According to GFN1-xTB (tight binding), Pb4CdTe5 [I4/m] has a C44 of 12.36 GPa and a Poisson's ratio (Voigt–Reuss–Hill average) of 0.312.
At the DFT-HSE06 level, Ga₄SbAsBi₂ [I-4] shows a speed of sound (shear waves, polycrystal) of 2.237 km s⁻¹ and an elastic Debye temperature θ_D of 241.1 K.
At the DFT-PBEsol level, TaNbCSn [P-3m1] shows a C33 of 288.1 GPa, a C44 of 111.7 GPa, a Poisson's ratio (Voigt–Reuss–Hill average) of 0.287, a longitudinal wave velocity of the polycrystalline aggregate of 5.306 km s⁻¹, a speed of sound (shear waves, polycrystal) of 2.900 km s⁻¹ and an elastic Debye temperature θ_D of 386.4 K.
At the HSE06+BSE level, ordered RbCl₀.₂₅Br₀.₇₅ [Pm-3m] shows a refractive index at λ = 589 nm from the Bethe–Salpeter equation of 1.759.
At the DFT-PBEsol level, LaIrGe₂Si [I4mm] shows an atomic volume of 18.9 Å³ per atom.
According to r²SCAN+SOC, C15 TaV2 [Fd-3m] has an atomic volume of 14.9 Å³ per atom. Measurements on it find a volume of 15.29 Å³/atom (diffraction).
At the DFT-r2SCAN level, Al₃P₂As [Imm2] (+1% biaxial strain in the (100) plane) shows an energy difference ΔE with respect to the unstrained lattice of 2.376 meV atom⁻¹ and a mean in-plane stress (negative in compression) of 1.784 GPa.
According to GW (G0W0@r²SCAN), LiScO₂ (lithium scandium oxide) [I4₁/amd] (on the lattice of LiAlO2) has a theoretical bandgap energy of 5.61 eV.
According to DFT-PBEsol, BaZrSiO5 [C2/c] (remark: doubtful) has a reciprocal of the direction-averaged inverse hole effective mass of 1.536 mₑ.
According to PET-OMAD-S+D3(BJ) (machine-learned potential), Ca₃CdO₄ [Pmmm] (-1.5% biaxial strain in the (001) plane, other dimensions held) has an energy difference ΔE with respect to the unstrained lattice of 5.703 meV atom⁻¹ and a mean in-plane stress (negative in compression) of -4.859 GPa.
At the DFT-r2SCAN level, LaPd2Al [Pmmn] shows an E_form of -0.90 eV per atom.
According to DFT-PBEsol, Pt₂AuAl [P4/mmm] has a lowest zone-center optical phonon frequency (negative if imaginary) of 96.98 cm^-1.
At the rVV10 level, Ge₂TiF₈ [C2/m] shows a lowest zone-center optical phonon frequency (negative if imaginary) of 44.13 cm^-1.
At the DFT-r2SCAN level, Ba₂SbBr [R-3m] shows an atomic volume of 42.7 Å³ per atom.
According to MS-PBEl, Mg2Hg2S3Te [Cmmm] has an E_form of -0.57 eV per atom.
At the mBEEF level, Mg2ZnSTe2 [Imm2] shows an electron band mass of 0.24 mₑ.